GaBP$_{2}$ (space group P$\bar{4}$m2); r2SCAN+D3(BJ); polycrystalline transverse sound velocity 4.853 km/s; Debye temperature from elastic constants 638.2 K
Cd$_{4}$S$_{2}$TeSe (space group Amm2); SevenNet-0 (machine-learned potential); polycrystalline transverse sound velocity 1.579 km/s; Debye temperature from elastic constants 171.4 K
InCu$_{7}$O$_{4}$ (indium copper oxide) (space group C2/m); PBE; polycrystalline transverse sound velocity 1.178 km/s; Debye temperature from elastic constants 163.0 K
ordered AlP$_{0.5}$As$_{0.5}$ (space group R3m); PBE; polycrystalline transverse sound velocity 3.801 km/s; Debye temperature from elastic constants 447.7 K
ordered Sc$_{0.8}$Ga$_{0.2}$N (space group C2/m); PBE; polycrystalline transverse sound velocity 5.196 km/s; Debye temperature from elastic constants 766.5 K
anatase (titanium dioxide); LDA+U; polycrystalline transverse sound velocity 4.182 km/s; Debye temperature from elastic constants 620.2 K; vs experimental value: TiO2 (phase not stated): Debye temperature 758 K (approximate); TiO2 (rutile, P42/mnm): transverse speed of sound 5.138 km/s (single crystal, 298 K, Hill average from single-crystal constants, ultrasonic pulse)
ordered Zr$_{0.25}$Hf$_{0.75}$O$_{2}$ (space group P2/m); r2SCAN; polycrystalline transverse sound velocity 3.582 km/s; Debye temperature from elastic constants 511.1 K
Mg4H7F (space group Amm2); PBEsol; polycrystalline transverse sound velocity 4.535 km/s; Debye temperature from elastic constants 691.5 K
ordered Ta$_{0.5}$Nb$_{0.5}$ (space group Cmmm); r2SCAN; polycrystalline transverse sound velocity 2.005 km/s; Debye temperature from elastic constants 256.9 K; vs experimental value: Ta0.5Nb0.5 (alloy, Im-3m): Debye temperature 239 K (calorimetric, T³ term of normal-state heat capacity)
rock-salt CsBr (space group Fm-3m); PBE; polycrystalline transverse sound velocity 1.210 km/s; Debye temperature from elastic constants 108.8 K; vs experimental value: CsBr (CsCl structure, Pm-3m): Debye temperature 149.5 K (0 K, from elastic constants, low-temperature limit); CsBr (CsCl type, Pm-3m): transverse speed of sound 1.408 km/s (single crystal, 298 K, Hill average of single-crystal constants, ultrasonic pulse)
ScMn$_{2}$AlC (scandium manganese aluminum carbide) (space group P4/mmm), FM; PBEsol; polycrystalline transverse sound velocity 4.139 km/s; Debye temperature from elastic constants 589.0 K
fcc copper; optB86b-vdW; polycrystalline transverse sound velocity 2.433 km/s; Debye temperature from elastic constants 358.4 K; vs experimental value: transverse speed of sound 2.325 km/s (polycrystal, 295 K), Debye temperature 315 K (fcc)
ordered Sn$_{0.25}$Si$_{0.75}$O$_{2}$ (space group Immm); PBEsol; polycrystalline transverse sound velocity 5.385 km/s; Debye temperature from elastic constants 858.8 K
GaB$_{3}$As$_{3}$Sb (space group Pmm2); PBEsol; polycrystalline transverse sound velocity 3.833 km/s; Debye temperature from elastic constants 492.1 K
Ag$_{2}$Se (silver selenide) (space group Cmce); r2SCAN (remark: doubtful: it relaxed to a cell whose proportions differ from the given one's by over 8%); polycrystalline transverse sound velocity 0.914 km/s; Debye temperature from elastic constants 112.9 K; vs experimental value: Ag2Se (P212121): Debye temperature 141 K (298 K)
SnSi4C5 (space group R3m); GFN1-xTB (tight binding); polycrystalline transverse sound velocity 5.425 km/s; Debye temperature from elastic constants 790.5 K